When GaHf2Sb3 (P-4m2) is measured, a = 3.898, c = 8.627 Å (X-ray powder diffraction). When GaHf2Sb3 in P-4m2, tetragonal is calculated with r2SCAN, the density is 9.906 g/cm³, the mean distance to the nearest neighbour is 2.899 Å, the lattice constant a is 3.912 Å, the lattice constant c is 8.677 Å and the mean distance from the Hf site to its 9 nearest neighbours is 2.989 Å.

When AlHg2CuS4 in I-4, tetragonal is calculated with r2SCAN, the density is 5.891 g/cm³, the mean distance to the nearest neighbour is 2.349 Å, the lattice constant a is 5.652 Å, the lattice constant c is 10.94 Å and the mean distance from the Al site to its 4 nearest neighbours is 2.267 Å.